rhombohedral BaCeO3 [R-3c]; DFT (r2SCAN); energy of formation: -3.48 eV/atom; vs lab value: BaCeO3 (Pnma): formation enthalpy -1690 kJ/mol (298.15 K, solution calorimetry in HCl + KI)
Na₃BrI₂ [I4/mmm, tetragonal]; DFT (r2SCAN); energy of formation: -1.69 eV/atom
LuIrAl [P-62m, hexagonal]; DFT (r2SCAN); energy of formation: -1.02 eV/atom
Sb₂S₂Te [R3m, rhombohedral], 2D sheet, 1-layer; vdW-DF3-opt2; energy of formation: -0.21 eV/atom
NaCaClBr₂ [Cmcm, orthorhombic]; DFT (r2SCAN); energy of formation: -2.29 eV/atom
CaCdPH [P63mc]; PET-MAD-S 1.6 (machine-learned potential); energy of formation: -0.68 eV/atom
Pb₆SeS₂Br₆ [C2/m, monoclinic]; DFT (LDA) (remark: doubtful: it includes the strain energy of another functional's geometry); energy of formation: -0.91 eV/atom
HfTa₂TiSe₈ [Cm, monoclinic], 2D sheet, 1-layer; HSE06+D3(BJ) (remark: doubtful: it includes the strain energy of another functional's geometry); energy of formation: -0.94 eV/atom
Mg₂Sn₅ [P4/mbm, tetragonal]; DFT (r2SCAN) (remark: doubtful: it includes the strain energy of another functional's geometry); energy of formation: 0.01 eV/atom
In₁₀Sn₄Bi [I4/m, tetragonal]; vdW-DF3-opt2 (remark: doubtful: it includes the strain energy of another functional's geometry); energy of formation: 0.07 eV/atom
tetra-auricupride (AuCu); WC (remark: doubtful: it includes the strain energy of another functional's geometry); energy of formation: -0.04 eV/atom; vs lab value: formation enthalpy -18 kJ/mol (at 320 K, by liquid tin solution calorimetry)
Au₅Ag₂Cu [I4/mmm, tetragonal]; BEEF-vdW (remark: doubtful: it includes the strain energy of another functional's geometry); energy of formation: -0.01 eV/atom
Sn3Si4C3 [Cm]; OFR2 (remark: doubtful: it includes the strain energy of another functional's geometry); energy of formation: 0.34 eV/atom
Cr₂Nb₂C₃Si [P3m1, trigonal]; DFT (r2SCAN); energy of formation: -0.28 eV/atom
CaMgAg₄Au [I-4m2, tetragonal]; PET-OMAD-S (machine-learned potential); energy of formation: -0.28 eV/atom
Zr₂Ta₃C₅ [I4/mmm, tetragonal]; DFT (PBEsol); energy of formation: -0.78 eV/atom
Pt₈Ag [P-31m, trigonal]; r²SCAN+rVV10 (remark: doubtful: it includes the strain energy of another functional's geometry); energy of formation: 0.01 eV/atom
Sc₂PdAu [P4/mmm, tetragonal]; MACE-MPA-0 (machine-learned potential); energy of formation: -0.84 eV/atom
IrCu3 [R-3m]; vdW-DF3-opt2 (remark: doubtful: it includes the strain energy of another functional's geometry); energy of formation: 0.06 eV/atom
SrCoAsO6 [P312]; hybrid DFT (HSE06); energy of formation: -1.48 eV/atom
Ca3In2As4 [C2/m]; MS1 (remark: doubtful: it includes the strain energy of another functional's geometry); energy of formation: -0.83 eV/atom
In5CP2N2 [C2/m]; vdW-DF-cx (remark: doubtful: it includes the strain energy of another functional's geometry); energy of formation: 0.43 eV/atom
Mo6CuPt [Pm-3]; MACE-MPA-0 (machine-learned potential); energy of formation: 0.01 eV/atom
Fe₂Sn₁₃ [P-1, triclinic]; DFT (r2SCAN) (remark: doubtful: it includes the strain energy of another functional's geometry); energy of formation: 0.23 eV/atom